Calculated properties

rVV10 gives Br6 Ni2 Pb1 in P-31m, trigonal a net magnetic moment μ of 0.44 μB per atom.
DFT (PBEsol) predicts that Co1 Pd3 in R-3m, rhombohedral has a net magnetic moment μ of 0.72 μB per atom. Measurements on Co1 Pd3 (alloy, Fm-3m) find a saturation moment per atom of 0.85 μB (magnetic induction).
DFT (PBEsol) gives Cu2 Gd1 O8 Y3 in Amm2, orthorhombic a net magnetic moment μ of 0.50 μB per atom.
vdW-DF2 gives Hf5TaVC3 in P3m1 (at 1.5 GPa) a net magnetic moment μ of 0.09 μB per atom.
hybrid DFT (HSE06) predicts that 1T-CrTe$_2$ has a net magnetic moment μ of 0.89 μB per atom. In the lab, it shows a saturation moment per atom of 0.7 μB (magnetisation).
revTPSS gives Cr5 Rb1 S8 in C2/m, monoclinic a net magnetic moment μ of 1.07 μB per atom.
rev-vdW-DF2 predicts that Mo2 Ta1 Te8 V1 in P3m1, trigonal has a net magnetic moment μ of 0.07 μB per atom.
hybrid DFT (HSE06) predicts that B12 Pu1 in Fm-3m, cubic has a net magnetic moment μ of 0.36 μB per atom.
DFT (PBEsol) predicts that Fe1 Ga1 Mn1 V1 in P-43m, cubic has a net magnetic moment μ of 0.23 μB per atom. In the lab, Fe1 Ga1 Mn1 V1 (alloy, disordered L2_1-type Heusler, Fe/Mn mixed 50:50, Fm-3m) shows a saturation moment per atom of 0.23 μB (5 K, isothermal magnetization).
PBEsol+SOC gives VMnFe4 in F-43m (remark: doubtful) a net magnetic moment μ of 1.74 μB per atom.
PBEsol+SOC gives Co1 Cu6 Ni1 in P-6m2, hexagonal a net magnetic moment μ of 0.20 μB per atom.
TASK gives Cl1 Co1 F1 in P2$_1$/m, monoclinic (uudd state) a net magnetic moment μ of 0.00 μB per atom.
rVV10 gives Mn1 O4 Rh1 in P2$_1$, monoclinic a net magnetic moment μ of 0.35 μB per atom.
hybrid DFT (HSE06) predicts that LiNbO3-type TiNiO$_3$ (remark: not the ground state) has a net magnetic moment μ of 0.40 μB per atom. Measurements on TiNiO3 (R-3) find a saturation moment per atom of 0.446 μB (in a saturating field, 1.5 K, pulsed-field magnetisation).
HSE12 predicts that Sr2HfFeO6 in Fm-3m has a net magnetic moment μ of 0.20 μB per atom.
DFT (r2SCAN) predicts that Fe2 Ni5 Pd2 in C2/m, monoclinic has a net magnetic moment μ of 1.15 μB per atom.
DFT (PBEsol) predicts that Cs2 H6 Li1 Mn1 in P-3m1, trigonal has a net magnetic moment μ of 0.20 μB per atom.
DFT-LDA gives Al1 O3 V1 in P6$_3$/mmc, hexagonal (all spins aligned parallel) a net magnetic moment μ of 0.40 μB per atom.
OFR2 gives CoPd2 in Cmcm (spins up-up-down-down) a net magnetic moment μ of 0.00 μB per atom.
DFT (PBEsol) predicts that CoPd2Ni6 in C2/m has a net magnetic moment μ of 0.74 μB per atom.
hybrid DFT (HSE06) predicts that Fe1 Pt3 in I4/mmm, tetragonal ((001) biaxial strain, ε = +1.5%) has a net magnetic moment μ of 1.19 μB per atom. Measurements on unstrained Fe1 Pt3 (disordered fcc, Fm-3m) find a saturation moment per atom of 1 μB (disordered by cold working, low temperature).
PBEsol+SOC gives Co1 Mn5 Zn4 in P4/mmm, tetragonal a net magnetic moment μ of 1.72 μB per atom.
DFT (r2SCAN) gives Ag1 Al3 Co4 in P3m1, trigonal a net magnetic moment μ of 0.79 μB per atom.
rev-vdW-DF2 predicts that Mn1 S2 in P-3m1, trigonal ((0001) biaxial strain, ε = +1.2%) has a net magnetic moment μ of 0.95 μB per atom.